Computed values

MACE-MPA-0 (machine-learned potential) run on WRuIrCo (No. 47), +0.75% axial strain in the [100] direction (remark: without LO-TO splitting) finished: highest Γ-point phonon frequency = 201 cm-1
PBE run on Ga₃AlO₆ (No. 146), (0001)-plane biaxial strain: -3% finished: hole eff. mass (directional harmonic avg.) = 1.320 m_e, total energy per atom referenced to zero strain = 27.16 meV per atom, average in-plane stress (tensile positive) = -15.10 GPa
GFN1-xTB (tight binding) run on zinc-blende InP (F-43m), -1% biaxial strain in the (001) plane finished: volume = 26.5 Å^3/atom; vs expt.: unstrained InP (F-43m): volume 25.03 Å³/atom (diffraction)
PBEsol run on 51R-silicon carbide, +1.5% strain along the [0001] axis, no transverse cell relaxation finished: effective mass of electrons = 0.49 m_e; vs expt.: unstrained SiC (alpha, wurtzite, P63mc): electron mass 0.6 m_e (300 K)
PBEsol run on InAlO₃ (No. 221), lattice fixed to that of YAlO₃ finished: mean distance to the closest neighbouring atom = 1.991 Å, In-site bond length averaged over the 12 nearest neighbours = 2.600 Å
PBE run on HfTiGe2Si2 (F222), -2.4% biaxial strain in the (001) plane finished: volume = 15.5 Å^3/atom
PBE run on TiNbO₄ (No. 4) finished: formation energy per atom = -2.70 eV per atom
LDA run on rhombohedral Bi2Se3 (R-3m) finished: frequency of the lowest Γ-point optical mode (negative values denote imaginary frequencies) = 46.09 cm-1
GW (G0W0@PBE) run on cubic STO (No. 221), +1.5% axial strain in the [001] direction finished: theoretical minimum direct band gap = 3.510 eV; vs expt.: unstrained SrTiO3 (Pm-3m): smallest direct gap 3.85 eV (spectroscopic ellipsometry at room temperature)
rev-vdW-DF2 run on Ge2SSe (P21/m), -2.4% uniaxial strain along [100] finished: distance from S to its farthest first-shell neighbor = 2.502 Å, average transverse strain = 0.688 %
PW91 run on FePtAuNi (No. 47) (remark: not the ground state) finished: volume = 14.4 Å^3/atom
SevenNet-0 (machine-learned potential) run on W2CrO9 (Cmmm) finished: volume = 15.0 Å^3/atom